[DFT (PBEsol)] Na₂LiO₉ (Imm2): N(E) within ~0.4 eV of E_F = 0.259 states/eV per atom, Hill shear modulus = 13.70 GPa, VRH-averaged elastic modulus E = 35.80 GPa, highest Γ-point phonon frequency of the simulation cell = 1081 cm^-1, ΔE_mix vs. Imm2 LiO₃ and Imm2 NaO₃ = -5.613 meV per atom, VRH Poisson's ratio = 0.307
[hybrid DFT (HSE06)] YAlTe₃ (P2₁/m): atomic volume = 36.0 A^3/atom
[DFT (PBEsol)] RuCu₂Al (F-43m): N(E) within ~0.2 eV of E_F = 0.381 states/eV per atom, average band velocity magnitude at E_F = 4.942 10⁵ m/s, Hill shear modulus = 59.72 GPa, VRH-averaged elastic modulus E = 162.1 GPa, C11 = 215.4 GPa, C12 = 174.9 GPa
[r²SCAN+rVV10] GeClBr (C2/m), at 4 GPa: lattice parameter along the a axis = 11.33 Å, cell length b = 3.784 Å, lattice parameter c = 6.944 Å, volumetric mass density = 4.270 g/cm³, average nearest-neighbor distance = 2.508 Å, d_min(Br–first shell) = 2.678 Å
[PBEsol+DMFT] Mn2FePb (P4/mmm): largest long-lived d-shell local moment in the paramagnetic state = 3.035 μ_B, maximum instantaneous local moment of a d shell = 3.312 μ_B
[r²SCAN-L] CuSnBi (P6₃mc): atomic volume = 25.3 A^3/atom
[DD-RSH-CAM] SiO₂ (silica) (Cc): theoretical direct band gap = 11.07 eV [experimental value: SiO2 (P42/mnm): optical gap 8.75 eV (single crystal, 290 K, optical absorption threshold)]
[DFT (PBEsol)] PtCu₅ (P-62m): N(E) within ~0.2 eV of E_F = 0.364 states/eV per atom, direction-averaged Drude plasma frequency = 6.729 eV, Drude ħω_p (ab-plane component) = 6.885 eV, intraband plasma energy for polarisation parallel to the c axis = 6.406 eV, (ρλ)_avg over directions = 8.209 10⁻¹⁶ Ω m², in-plane ρλ product = 7.888 10⁻¹⁶ Ω m²